Simulation summary

SrZn2InGe (I4mm), on the lattice of SrMg2InGe by PBEsol => density of states within about 0.2 eV of the Fermi energy 0.236 states/eV per atom
Mg3Al2SiO8 (#8), (010)-plane biaxial strain: +1% by PBEsol => energy difference ΔE with respect to the unstrained lattice 1.502 meV per atom, half-trace of the in-plane stress tensor (compression negative) 2.680 GPa
YSc2Pd3 (#123), (001)-plane biaxial strain: -0.8% by PET-MAD-S 1.6 (machine-learned potential) => energy difference ΔE with respect to the unstrained lattice 1.108 meV per atom, half-trace of the in-plane stress tensor (compression negative) -1.169 GPa
tellurium trioxide (#167), uniaxially strained by -2.4% along [0001] by TPSSh => calculated E_gap 2.6 eV [observed: unstrained TeO3 (VF3-type rhombohedral (phase I, beta-TeO3), R-3c): band gap = 3.25 eV (powder)]
LiC2O2 (#12) by PBEsol => a-axis length 7.142 Å, length of lattice vector b 9.573 Å, lattice parameter c 3.291 Å, theoretical density 1.893 g/cm³, average nearest-neighbor distance 1.397 Å, β (conventional cell) 101.0 ° [observed: a = 7.107, b = 9.563, c = 3.297 Å (295 K, X-ray powder diffraction, on the paper's own axes)]
Cu3AsS4 (#215), -2.4% (001) biaxial strain, out-of-plane dimension fixed by HSE06 => calculated E_gap 0.0 eV [observed: unstrained Cu3AsS4 (phase not stated): band gap = 1.24 eV (298 K)]
NaBaZnSb (#216) by PBEsol => volume per atom 30 A^3/atom
Pb3SeTe2 (#139) by revTPSS => calculated E_gap 0.5 eV
VAu (#123) by r2SCAN+SOC (remark: not the ground state; doubtful) => density of states within about 0.2 eV of the Fermi energy 1.210 states/eV per atom, Fermi velocity averaged over the Fermi surface 3.487 10⁵ m/s
OsGaO4 (#14), +1% (100) biaxial strain, out-of-plane dimension fixed by PET-MAD-S 1.6 (machine-learned potential) => energy difference ΔE with respect to the unstrained lattice 3.599 meV per atom, half-trace of the in-plane stress tensor (compression negative) 5.347 GPa
alpha-O (C2/m), -4.5% biaxial strain in the (100) plane, other dimensions held by rVV10 (remark: doubtful: the cells may differ in a second way, such as a distortion that only some of them made, so their differences needn't come from the stated change) => m_e* 2.63 m_e
V4WC4N (#166) by PBEsol => density of states within about 0.2 eV of the Fermi energy 0.500 states/eV per atom, VRH shear modulus G 208.4 GPa, Young's modulus (Voigt–Reuss–Hill average) 518.4 GPa, c11 622.9 GPa, c12 174.7 GPa, c13 216.4 GPa
BaLaNS (#29) by AM05 => hole effective mass (harmonic mean over directions) 1.861 m_e
AgCu2Cl4 (P-42m) by WC (remark: doubtful: it includes the strain energy of another functional's geometry) => heat of formation -0.5 eV atom⁻¹
Nb2Ru3Sn2 (#160) by AM05 => volume per atom 17 A^3/atom
ZrTiPt2Si2 (#115) by RPA@r2SCAN => heat of formation -1.0 eV atom⁻¹
BaEu2Cu6Al3 (#12), (010)-plane biaxial strain: +2.4% by HSE06 => net magnetic moment μ 1.3 μ_B/atom
Ba2SnIn (#8) by PET-MAD-S 1.6 (machine-learned potential) => compression modulus 19 GPa
PuGa2 (P6/mmm), +2.25% biaxial strain in the (11-20) plane by WC => net magnetic moment μ 1.9 μ_B/atom
CdBe7S5Se3 (P3m1) by r2SCAN+rVV10 => E_onset (α = 10 μm⁻¹) 4.732 eV, reflectance at 589 nm 17.99 %, n(589 nm) 2.473, extinction coefficient κ (λ = 589 nm) 0.000, n(193 nm) 3.816, extinction coefficient κ (λ = 193 nm) 1.487
ScHfN (#187) by r2SCAN => volume per atom 15 A^3/atom
Ba4Se3 (#166) by rev-vdW-DF2 => lowest optical phonon frequency at Γ (imaginary shown as negative) 33.51 cm^-1
Mg3Y3ZnSi2 (#189) by PET-MAD-S 1.6 (machine-learned potential) => heat of formation -0.6 eV atom⁻¹
Ba2Ca2SbBiSe (#107) by PBEsol => hole effective mass (harmonic mean over directions) 0.361 m_e
cubic CaVO3 (#221), lattice fixed to that of SrVO3 by LDA => density of states within about 0.2 eV of the Fermi energy 0.328 states/eV per atom, electron spin polarization in an energy window around E_F 7.50 %
LiAlSiGeO6 (#3), +1% (010) biaxial strain, out-of-plane dimension fixed by rigid-ion Morse (force field) => energy difference ΔE with respect to the unstrained lattice 2.305 meV per atom, half-trace of the in-plane stress tensor (compression negative) 2.601 GPa
KTlMnSnI6 (R3) by HSE06 => heat of formation -0.9 eV atom⁻¹
FeCo5Zn2 (I4/mmm) by r2SCAN => net magnetic moment μ 1.4 μ_B/atom
Na2In2S3Te (#5), lattice fixed to that of Ag2In2S3Te by PET-OMat-S (machine-learned potential) => compression modulus 35 GPa
L12 CrPt3, +3% (110) biaxial strain, out-of-plane dimension fixed by BEEF-vdW => net magnetic moment μ 0.7 μ_B/atom [observed: CrPt3 (Pm-3m): net moment = 0.63 μB/atom (from the magnetisation, on an annealed alloy)]
Sr2As2O2S3 (#12) by r2SCAN => calculated lowest direct band-gap energy E_dir 1.572 eV
NbMo6 (Fmmm) by r2SCAN => density of states within about 0.2 eV of the Fermi energy 0.493 states/eV per atom